DFT results

HfSSe (P3m1) was studied in PBE+D3(BJ), where its computed band gap equals 0.54 eV.
Experiment gives unstrained ZrTiO4 (alloy, Pbcn) a band gap of 3.65 eV (diffuse reflectance at room temperature). Within r2SCAN, ZrTiO4 (Cmmm) (+2% biaxial strain in the (001) plane) is found to have a computed band gap of 2.42 eV.